zincblende gallium antimonide (space group No. 216), Sb-site O, in the growth regime where the defect forms most readily
functional: r2SCAN+rVV10 with HSE06 band edges
ΔEf(q = -1) with the Fermi energy at the VBM: 3.33 eV
ΔEf(q = -2) with the Fermi energy at the VBM: 3.99 eV
ΔEf(q = -3) with the Fermi energy at the VBM: 4.81 eV

cubic scandia, defect pair of Sc-site Si and a Sc-site vacancy
functional: hybrid DFT (HSE06)
remark: the host may rearrange around Si_Sc–v_Sc(+3); the host may rearrange around v_Sc(+2); a lower state of v_Sc(+2) may be missing
binding energy of the complex for Si_Sc⁺¹ + V_Sc⁺² -> (Si_Sc–V_Sc)⁺³ (positive if bound): 0.87 eV

hexagonal strontium aluminate (space group No. 173)
functional: DFT (r2SCAN)
atomic volume: 13.7 Å³ per atom
lab value: volume 13.96 Å³/atom (diffraction)

La₂Ti₂O₅S₂ (space group No. 139), O-site vacancy, 8g site at (0, 0.5, 0.09), under growth conditions most favorable to the defect
functional: r2SCAN with HSE06 band edges
remark: further charges may be stable; By its imaginary polar vibration the perfect crystal would distort at 0 K, and these numbers are for the undistorted form
ΔEf(q = +2) with the Fermi energy at the VBM: -1.98 eV
ΔEf(q = +1) with the Fermi energy at the VBM: -0.15 eV

alpha-quartz silica (space group No. 154), defect pair of Si-site As and O-site C
functional: hybrid DFT (HSE06)
remark: As_Si–C_O(-3) has rearranged away from the named sites; the host may rearrange around As_Si–C_O(-3); As_Si–C_O(-3) may not be converged; As_Si–C_O can rearrange into a lower defect
metastable trap level Et − Ev (-3/-2): 6.31 eV
metastable trap depth Ec − Et (-3/-2): 1.47 eV

θ-aluminum oxide, defect pair of Al-site Si and an Al-site vacancy
functional: DFT (r2SCAN)
remark: v_Al(-3) may not be converged
binding energy of the complex for Si_Al⁺¹ + V_Al⁻³ -> (Si_Al–V_Al)⁻² (positive if bound): 1.44 eV

Y₀.₁₂₅Al₁.₈₇₅O₃ (space group No. 167), random substitutional alloy
functional: hybrid DFT (HSE06)
theoretical energy gap including spin-orbit interaction: 7.48 eV

CaZn3O4 (space group Cm), Al on Zn's site, site 2a at 0.5 0 0.49, in the growth that favours it most
functional: r2SCAN with HSE06 band edges
defect formation energy at mid-gap: -1.21 eV

hexagonal elpasolite Cs₂NaAlF₆ (space group No. 166), (0001) face, a half layer of Na termination above Cs and, on the other side, a half layer of Na termination above CsF₃
functional: DFT (r2SCAN)
surface energy averaged over both terminations: 0.48 J m-2
energy of occupied surface states above the valence band maximum: 0.44 eV
azimuthally averaged mean surface stress (tensile > 0): 0.0 N/m

MgSc2O4 (space group Fd-3m), (111) surface, ending in half a plane of Sc over Mg
functional: DFT (r2SCAN)
theoretical band gap at the surface: 2.42 eV

lanthanum aluminum oxide (La₃AlO₆) (space group No. 36), Al-site Fe
functional: r2SCAN with HSE06 band edges
zero-phonon transition energy for hole capture by the q = -1 defect: 3.93 eV
relaxation energy for hole capture in charge state -1: 1.23 eV
average phonon energy for hole capture in charge state -1: 54 meV
Huang–Rhys factor (lower bound) for hole capture in the -1 charge state: 22.8
classical energy barrier for hole capture by multiphonon emission at charge -1: 1.49 eV
free-to-bound emission peak (radiative hole capture, initial q = -1): 2.70 eV

Na(CH₄ON₂)Cl·H₂O (space group No. 5), (001) face, H termination above O, from the bulk band edges
functional: r2SCAN+rVV10
valence band maximum below the vacuum level: 6.20 eV